Computed values

[GGA-PBEsol] ordered LiTa₀.₅Nb₀.₅O₃ (No. 148), -1% isotropic strain within the (0001) plane: cell length a = 5.110 angstrom, c = 13.82 angstrom, mass density = 6.114 g/cm^3, average nearest-neighbor distance = 1.965 angstrom, shortest Ta–X distance (X in the first shell) = 1.981 angstrom, longest center-to-vertex distance in the Ta coordination polyhedron = 1.981 angstrom
[PBE+D3(BJ)] In2Ga2Se3Te (Cm): cell length a = 16.50 angstrom, length of lattice vector b = 3.989 angstrom, c = 6.926 angstrom, mass density = 5.400 g/cm^3, average nearest-neighbor distance = 2.556 angstrom, lattice parameter β (conventional cell) = 98.22 deg
[r²SCAN] thorium hexaboride (ThB₆) (No. 221): cell length a = 4.108 angstrom, mass density = 7.110 g/cm^3, average nearest-neighbor distance = 1.823 angstrom, shortest B–X distance (X in the first shell) = 1.624 angstrom, longest center-to-vertex distance in the B coordination polyhedron = 1.757 angstrom [lab value: a = 4.112 Å (cubic), density 6.99 g/cm³ (cubic)]
[GGA-PBE] dysprosium nickel germanide DyNiGe (No. 62): cell length a = 6.925 angstrom, length of lattice vector b = 4.236 angstrom, c = 7.254 angstrom [lab value: a = 6.895 Å (293 K, X-ray diffraction, on the paper's own axes)]
[GGA-PBEsol] Li-Mg-Mn-Pd compound Li₂MgMnPd₄ (No. 166), -1.2% isotropic strain within the (0001) plane: cell length a = 4.228 angstrom, c = 21.18 angstrom, mass density = 7.885 g/cm^3, average nearest-neighbor distance = 2.591 angstrom, shortest Mg–X distance (X in the first shell) = 2.612 angstrom, longest center-to-vertex distance in the Mg coordination polyhedron = 2.669 angstrom
[rev-vdW-DF2] ordered SnS₀.₂₅Se₁.₇₅ (No. 156): cell length a = 3.843 angstrom, c = 24.25 angstrom, mass density = 5.673 g/cm^3, average nearest-neighbor distance = 2.724 angstrom
[LDA] lanthanum titanium iron oxide La₃Ti₂FeO₉ (No. 123), external pressure of 16 GPa: cell length a = 3.775 angstrom, c = 11.14 angstrom, mass density = 7.447 g/cm^3, average nearest-neighbor distance = 2.004 angstrom
[LDA] baddeleyite-type TaNO: cell length a = 4.929 angstrom, length of lattice vector b = 5.003 angstrom, c = 5.151 angstrom, mass density = 11.20 g/cm^3, average nearest-neighbor distance = 2.014 angstrom, lattice parameter β (conventional cell) = 99.88 deg [lab value: a = 4.968, b = 5.037, c = 5.185 Å (powder, on the paper's own axes)]
[GGA-PBE] ruthenium cobalt nickel silicide Ru₂CoNiSi₈ (No. 12), +2% isotropic strain within the (001) plane: cell length a = 14.35 angstrom, length of lattice vector b = 3.922 angstrom, c = 6.249 angstrom, mass density = 5.250 g/cm^3, average nearest-neighbor distance = 2.349 angstrom, shortest Si–X distance (X in the first shell) = 2.228 angstrom
[r²SCAN] Ta-W-Ru-Co compound TaWRu₃Co₃ (No. 99), -1.5% isotropic strain within the (001) plane: cell length a = 3.686 angstrom, c = 7.546 angstrom, mass density = 13.69 g/cm^3, average nearest-neighbor distance = 2.576 angstrom, shortest W–X distance (X in the first shell) = 2.599 angstrom, longest center-to-vertex distance in the W coordination polyhedron = 2.696 angstrom
[GGA-PBEsol] hafnium niobium oxide HfNb₃O₈ (No. 65): cell length a = 6.825 angstrom, length of lattice vector b = 6.901 angstrom, c = 6.047 angstrom, mass density = 6.824 g/cm^3, average nearest-neighbor distance = 2.034 angstrom, shortest Nb–X distance (X in the first shell) = 2.020 angstrom
[r²SCAN] ordered Ga₀.₃₇₅Al₀.₆₂₅As (No. 156), P3m1 chemical order, 25% hetero-pairs: cell length a = 4.002 angstrom, c = 26.34 angstrom, mass density = 4.288 g/cm^3, average nearest-neighbor distance = 2.454 angstrom